DFT results

According to B3LYP, a Sb_{Zn} center in Co2ZnS4 (I41/amd) (1 of 4 replaced) (remark: doubtful: the step to a band edge, which was taken from another method's bands, may not hold here) has a computed energy gap between occupied and unoccupied states of 0.000 eV.
According to PET-OMat-S (machine-learned potential), a (11-20) slab of InGaZnO4 (IGZO) (R3m) (film thickness 6.6 Å) has a surface energy γ of 0.95 J m⁻².
According to PET-MAD-S 1.6 (machine-learned potential), TiHf5C6 (C2/m) (remark: without LO-TO splitting) has a highest-frequency Γ mode without LO–TO splitting of 695 1/cm.
At the DFT (PBE) level, the (100) surface of TiTaAl4 (P2/m) (12.1 Å film) (remark: doubtful: it includes the strain energy of another functional's geometry) shows a surface energy γ of 1.69 J m⁻².
According to r2SCAN meta-GGA, a (100) slab of PbSnBa2O6 (I4/m) (film thickness 8.9 Å) has a computed bandgap of 0.86 eV.
At the DFT (PBEsol) level, CuSc (R-3m) shows a mean density of states in a window of roughly ±0.4 eV centred on EF of 0.825 states/eV per atom.
At the r²SCAN+D3(BJ) level, a nanosheet of 2H ε-gallium selenide (3L) shows an E_vac − E_VBM of 5.54 eV. As measured, GaSe (P-6m2) has an ionisation energy of 5.4 eV (ultraviolet photoemission in ultrahigh vacuum).
According to PBE+D3(BJ), a S_{Mo}^0 center in ordered W0.5Mo0.5SSe (P3m1) (vs. pure elements, 24 atoms/cell) has a formation enthalpy of 5.72 eV.
At the DFT (PBEsol) level, a H_{i}^0 center in 2H delafossite silver aluminate (32-site supercell) shows a maximum host-atom displacement of 0.085 Å.
At the RPBE level, Zn3S2Se (P21) shows a computed largest spacing between adjacent energy levels near the Fermi level of 2.053 eV and a computed energy gap between occupied and unoccupied states of 2.053 eV.
At the DFT (PBEsol) level, a (110) slab of ordered W0.5Mo0.5Ge0.5Si1.5 (P4mm) (film thickness 4.6 Å) shows a computed bandgap of 0.00 eV.
At the DFT (PBE) level, a (11-20) slab of InAuTe2 (R3m) (film thickness 9.1 Å) shows a computed direct band gap of 0.789 eV.
According to r2SCAN meta-GGA, a (010) slab of ordered Sn0.5Si0.5O2 (Cmmm) (film thickness 6.4 Å) has a surface energy γ of 1.23 J m⁻².
According to PET-MAD-S 1.6+D3(BJ) (machine-learned potential), a (100) slab of CdMg2O3 (C2/m) (film thickness 13.2 Å) has a surface energy γ of 0.95 J m⁻².
At the DFT (PBEsol) level, Te4Se5 (P1) shows a bulk modulus of 32 GPa.
At the PBE+D3 level, a (100) slab of Al3PAs2 (I-4m2) (film thickness 7.9 Å) shows an E_vac − E_VBM of 5.44 eV.
At the DFT (PBE) level, a (001) slab of Ti2FeS2Se2 (C2/m) (film thickness 15.7 Å) (remark: doubtful) shows a mean density of states in a window of roughly ±0.2 eV centred on EF of 0.532 states/eV per atom.
According to r²SCAN+D4, the (010) surface of In2GaSb2As (Cm) (4.5 Å film) has an E_vac − E_VBM of 5.15 eV.
At the MACE-MPA-0 (machine-learned potential) level, NiAs-type molybdenum mononitride shows a mean atomic volume of 10.3 Å^3/atom. Experiment gives MoN (P63mc) a volume of 10.01 Å³/atom (diffraction).
At the PBE+D3(BJ) level, a nanosheet of YTe3 (yttrium tritelluride) (Cmcm) (1L) shows an E_vac − EF of 4.74 eV.
According to DFT (PBEsol), a (11-20) slab of PdCo (P-6m2) (film thickness 9.3 Å) has a mean density of states in a window of roughly ±0.2 eV centred on EF of 1.223 states/eV per atom, a degree of spin polarisation around EF of -79.04 % and a largest atomic spin magnetic moment of 2.048 μ_B.
At the DFT (PBEsol) level, a (010) slab of FeMnP2 (Pmn21) (film thickness 10.4 Å) shows a nearest-neighbor distance averaged over all atoms of 2.232 Å, a film thickness (nucleus to nucleus) of 9.570 Å and a minimum atomic pair distance r_min of 2.223 Å.
At the DFT-LDA level, a (010) slab of BiAgO2 (C2/m) (film thickness 3.5 Å) shows an E_vac − E_VBM of 5.14 eV.
According to DFT (PBEsol), a slab cut parallel to the (001) plane of CuAg (~9 Å thick) has a unit-cell parameter a of 2.784 Å, a b-axis lattice constant of 9.389 Å, a nearest-neighbor distance averaged over all atoms of 2.556 Å and a thickness between the outermost atoms of 7.004 Å.
At the DFT (PBEsol) level, a V_{As}^0 center in ordered In0.5Ga0.5P0.75As0.25 (Pmm2) (32-site supercell) (remark: doubtful: the moment doesn't fit the electron count, so bands are partly filled on this k-mesh) shows a total spin magnetic moment of the cell of 0.720 μ_B and a largest atomic spin magnetic moment of 0.072 μ_B.
At the PET-OMAD-S (machine-learned potential) level, wurtzite indium arsenide shows a mean atomic volume of 28.3 Å^3/atom. Experiment gives InAs (F-43m) a volume of 27.79 Å³/atom (diffraction).
According to r²SCAN+D3(BJ)-ATM, a N_{C} center (site 2 of 6) in TiSiC2 (P3m1) (1 of 24 replaced) has a total spin magnetic moment of the cell of 0.996 μ_B and a largest atomic spin magnetic moment of 0.104 μ_B.
According to HSE06@PBE, a (110) film of ZrSiO4 (about 9 Å thick) has a computed bandgap of 6.40 eV.
According to DFT (PBE), HgZnSeS (P3m1) has a bulk modulus of 51 GPa.
At the MACE-MPA-0 (machine-learned potential) level, an Au_{Pt} center in PtIr3 (Cmmm) (1 of 8 replaced) shows an energy of substitution of 1.14 eV.
At the DFT (PBE) level, LiGaSe2 (lithium gallium selenide) (R3m) shows a bulk modulus of 32 GPa.
According to PET-OMat-S (machine-learned potential), FeMgF4 (Cmmm) has a lowest zone-center optical phonon frequency (negative if imaginary) of 63.07 1/cm.